With r²SCAN, we obtain for sillenite TiBi12O20 a net spin moment of 0.00 μB per atom.

Calculations on gadolinium copper oxide (GdCuO2) [#166] with r²SCAN yield a volume of 16.0 Å3/atom.

Calculations on strontium magnesium antimonide (SrMg2Sb2) [#164] with r2SCAN+rVV10 yield a bulk modulus of 43 GPa.

Calculations on monoclinic Cr3Te4 with r²SCAN yield a largest local moment of 3.57 Bohr magnetons, a saturation magnetic polarisation J_s of 0.66 T, an absolute spin polarisation at the Fermi level of 99 % and an energy of the lowest non-ferromagnetic order relative to the ferromagnetic state of 30 meV per magnetic atom. When Cr3Te4 (C2/m) is measured, the ordered moment is 2.68 μB (monoclinic, single crystal, for Cr, 3 K, field-dependent magnetization M(H)) and the saturation moment per atom is 0.986 μB (monoclinic).

Calculations on KIO4 [I41/a] with r²SCAN yield a G-modulus of 14 GPa and a modulus of elasticity of 36 GPa.

With r²SCAN, we obtain for LiCu4Se4 [P-3m1] (no spin) a calculated energy band gap of 0.00 eV.

With r²SCAN, we obtain for gadolinium aluminum oxide (Gd3AlO6) [#36] a heat of formation of -3.65 eV per atom.

With AFQMC on cohesion (against r2SCAN), we obtain for BeAg2SiS4 [#82] an auxiliary-field quantum Monte Carlo correction to the cohesive energy of 0.06 eV per atom.

With r²SCAN, we obtain for FePt2 [I41/amd] a density ρ of 17.09 g/cm3, an energy relative to the most stable decomposition products of 5 meV atom⁻¹, a crystal binding energy relative to isolated atoms of 5.65 eV per atom and a Fermi-level density of states of 0.65 per eV per atom.

With HSE, we obtain for Zn5Se4S [#160] a calculated energy band gap of 2.45 eV. Experiment gives ZnS0.2Se0.8 (P63mc) a band gap of 2.84 eV (nanostructure, UV-vis absorption edge).

With r²SCAN, we obtain for the (11-1) surface of Ag2TeS3 [Cc] a surface energy γ of 0.27 J m-2.

With HSE06+D3, we obtain for Hg5Te4S [#160] a density ρ of 8.10 g/cm3 and an energy relative to the most stable decomposition products of 29 meV atom⁻¹.